crystal	symmetry	case	theory	remark	result	measured
GeSi2C2Sn	Imm2	-	PET-OMat-S (machine-learned potential)	-	min. optical phonon freq. at Γ (imag. as negative) 88.53 1/cm	-
Cd6Se3TeS2	Cm	-	PET-OMAD-S (machine-learned potential)	-	formation energy from the elements -0.55 eV/atom	-
AgAl3	P4/mmm, No. 123	C(i)^0 center, (001)-oriented, in-plane biaxial strain of -1%, supercell size 32 atoms	TPSS	-	D(E) averaged from about 0.4 eV below to about 0.4 eV above EF 0.306 states/eV per atom	-
SnPtS2Se2	Pm, No. 6	-	rev-vdW-DF2	-	formation energy from the elements -0.44 eV/atom	-
YCoGa5	P4/mmm, No. 123	Ni(Co) center, 1-in-4 replacement	DFT-PBE	-	lattice parameter along the a axis 4.239 Å; lattice constant c 6.829 Å; average distance from the impurity site to the 8 nearest atoms 2.501 Å; volume change per atom 0.426 %	-
MgZnO2	R3m, No. 160	(11-20) surface, film 6.5 angstroms in thickness	HSE06@PBE	-	ionization energy 7.06 eV	-
MnP-type CrP	Pnma, No. 62	(0 0 1) surface, film 5.9 angstroms in thickness	DFT-PBEsol	doubtful	electron work function 4.87 eV	-
zinc-blende GaAs	F-43m	(110) surface, 12.1 Å film	SCAN	-	calculated VBM–CBM gap 1.11 eV	bulk GaAs (sphalerite, F-43m): band gap = 1.42 eV (298 K)
Ni3Fe	Pmmn	(100) surface, 6.0 Å film	DFT-PBE	-	magnetization M 1.22 μB per atom	-
GaAlAs2	P3m1	neutral As vacancy (site 5 of 6), 36-atom cell	optB86b-vdW	doubtful	total magnetization of the cell 0.306 μ_B; largest local magnetic moment (spin contribution) 0.034 μ_B	-
GeSiS4	I-4, No. 82	B(Ge) center, 1-in-5 replacement	MACE-MPA-0 (machine-learned potential)	-	ΔE_sub 0.63 eV	-
monoclinic InGaO3	C2/m	(100) surface, 6.4 Å film	DFT-PBE	-	ionization energy 6.74 eV	-
SrCdF4	R-3m, No. 166	(11-20) surface, film 4.0 angstroms in thickness	DFT (LDA)	-	ionization energy 7.45 eV	-
rock-salt HfN	Fm-3m	neutral O interstitial, 32-atom cell, N-rich	SevenNet-l3i5 (machine-learned potential)	-	defect formation energy -0.66 eV	-
δ′-Ti2N	-	(1 1 0) surface, film 7.3 angstroms in thickness	DFT-PBEsol	-	surface energy 3.01 J/m2	-
Sb2Se3	Pnma	sheet, 1 layer	PET-MAD-S 1.6+D3(BJ) (machine-learned potential)	-	cleavage energy 0.44 J/m2	-
LuAl3	P63/mmc	(0001) surface, 6.9 Å film	DFT-r2SCAN	doubtful	D(E) averaged from about 0.2 eV below to about 0.2 eV above EF 0.393 states/eV per atom	-
HfZrS2Se2	P3m1	Br substituting for Se (next to 3 Hf), 1 in 8	PBE+D3(BJ)	doubtful	total magnetization of the cell 0.157 μ_B; largest local magnetic moment (spin contribution) 0.021 μ_B	-
KYF4	-	thin (11-20)-oriented layer, thickness ≈ 8 Å, indices referred to the ordered cell, Rb substituted for the outermost K	HSE06@PBE	-	calculated Eg^dir 8.426 eV	-
Bi2InSbS2Te4	-	Zr substituting for Bi (site 2 of 2) in a sheet, 1 in 4	DFT-PBEsol	doubtful	ΔE_sub -2.03 eV	-
LiMgH3	R3c, No. 161	Mg(Li)^0 center, 70-atom cell, chemical potentials of the pure elements	DFT-r2SCAN	doubtful: it includes the strain energy of another functional's geometry	defect formation energy 2.45 eV	-
SiHfO4	P4/nbm, No. 125	(1 0 0) surface, film 5.0 angstroms in thickness	HSE06@PBE	-	calculated Eg^dir 6.500 eV	-
YbMg2Sb2	P-3m1	(0001) surface, 22.2 Å film	r²SCAN+D3(BJ)	4f levels left out	E_vac − E_CBM 2.56 eV	-
rutile GeO2	P42/mnm	(100) surface, 6.6 Å film	DFT (LDA)	doubtful: it includes the strain energy of another functional's geometry	surface energy 1.40 J/m2	-
D019 Zr3Al	-	-	AM05	-	formation energy from the elements -0.30 eV/atom	-
NbPO5	P4/nmm, No. 129	(1 0 0) surface, film 6.5 angstroms in thickness	DFT-PBEsol	-	E_vac − E_CBM 5.37 eV	-
GeP	-	two-dimensional structure	HSE06+D3(BJ)	-	calculated maximum bandgap in the neighbourhood of the Fermi energy 2.441 eV; calculated gap between the highest occupied and lowest unoccupied levels 2.441 eV	-
α-GeSe	-	two-dimensional structure, 1-layer	DFT-PBEsol	-	E_vac − E_CBM 3.47 eV	GeSe (Pnma): electron affinity = 4.27 eV (ionisation energy less the band gap)
alpha-Sc	-	(10-10) surface, film 11.5 angstroms in thickness	DFT-PBE	-	mean nearest-neighbour (NN) spacing 3.154 Å; height difference between the highest and lowest nuclei in the film 9.428 Å; separation of the closest pair of atoms 3.105 Å	-
Ir2PtCoSi4	Pm	-	DFT-PBEsol	-	atomic volume 13.7 Å3/atom	-
Al3Ge	P63/mmc, No. 194	-	DFT (LDA)	-	atomic volume 16.4 Å3/atom	-
Au2Cu	P-3m1, No. 164	(0001) surface, film 13.4 angstroms in thickness	DFT-PBE	-	D(E) averaged from about 0.2 eV below to about 0.2 eV above EF 0.299 states/eV per atom	-